First-principles data

Calculations on layered hexagonal (held flat) AlN with Li on 16.7% of the cation sites and Ta on 16.7% of the cation sites (stress-free, one quasi-random Al32Li8Ta8N48 cell) with DFT-PBEsol (remark: not checked against measurements) yield an a lattice parameter of 3.372 Å and a cell parameter c of 4.246 Å.
Calculations on cubic nickel disilicide (space group Fm-3m) (fluorite-type structure) with DFT-r2SCAN yield a unit-cell parameter a of 5.384 Å. When it is measured, a = 5.406 Å (cubic Fm-3m, diffraction).
With DFT (LDA), we obtain for rs-Al<sub>0.67</sub>Sc<sub>0.33</sub>N with 2.08 cation% Zn and 2.08 cation% Hf (stress-free, one quasi-random Al30Sc16HfZnN48 cell) (remark: not checked against measurements) an a lattice parameter of 4.194 Å.
Calculations on rs-AlN with 12.5 cation% Mg and 12.5 cation% Ge (stress-free, one quasi-random Al36Mg6Ge6N48 cell) with DFT-PBEsol (remark: not checked against measurements) yield an a lattice parameter of 4.093 Å.
With DFT-r2SCAN, we obtain for Zn/Zr co-substituted Al<sub>0.75</sub>Sc<sub>0.25</sub>N in the layered hexagonal phase, kept flat, with cation-site fractions of 8.33% and 8.33%, respectively (stress-free, one quasi-random Al28Sc12Zr4Zn4N48 cell) (remark: not checked against measurements) an a lattice parameter of 3.451 Å and a cell parameter c of 4.362 Å.
With DFT-HSE06, we obtain for the polar orthorhombic Pca21 phase of HfO<sub>2</sub> codoped with nitrogen on 1.56% and hydrogen on 1.56% of the anion sites (stress-free, Hf32O62NH cell) (remark: not checked against measurements) an a lattice parameter of 5.241 Å, a b-axis lattice parameter of 5.034 Å and a cell parameter c of 5.067 Å.
Calculations on polar orthorhombic (Pca21) HfO<sub>2</sub> with Si on 6.25% of the cation sites and Ti on 6.25% of the cation sites (stress-free, one quasi-random Hf28Si2Ti2O64 cell) with DFT-PBEsol (remark: not checked against measurements; the polar phase is strongly distorted) yield an a lattice parameter of 5.291 Å, a b-axis lattice parameter of 4.968 Å and a cell parameter c of 5.018 Å.
With r²SCAN+rVV10, we obtain for rs-AlN with 12.5 cation% Li and 12.5 cation% Ta (stress-free, one quasi-random Al36Li6Ta6N48 cell) (remark: not checked against measurements) an a lattice parameter of 4.115 Å.
Calculations on rs-GaN with 12.5 cation% Be and 12.5 cation% Sn (stress-free, one quasi-random Ga36Be6Sn6N48 cell) with r²SCAN+rVV10 (remark: not checked against measurements) yield an a lattice parameter of 4.270 Å.
With r²SCAN+rVV10, we obtain for GdScO<sub>3</sub> (perovskite) ((111) film at -2% biaxial strain, space group P21/c, pseudocubic axes a ≤ b ≤ c) (remark: not checked against measurements) a unit cell parameter a of 3.876 Å, a unit cell parameter b of 3.957 Å, a unit-cell edge length c of 3.957 Å, a volume per formula unit of 60.60 Å³, an average M–X–M angle between connected octahedra of 141.3 ° and a maximum deviation of the cell angles from 90° of 2.5 °.
With DFT (LDA), we obtain for layered hexagonal phase of ZnS with a magnesium cation fraction of 33.3%, constrained to stay flat (stress-free, one quasi-random Zn32Mg16S48 cell) (remark: not checked against measurements) an a lattice parameter of 4.021 Å and a cell parameter c of 5.441 Å.
Calculations on sphalerite-type AlN with Mg and Mo occupying 37.5% and 12.5% of the cation sublattice, respectively (stress-free, one quasi-random Al24Mg18Mo6N48 cell) with DFT-r2SCAN (remark: not checked against measurements) yield an a lattice parameter of 4.545 Å.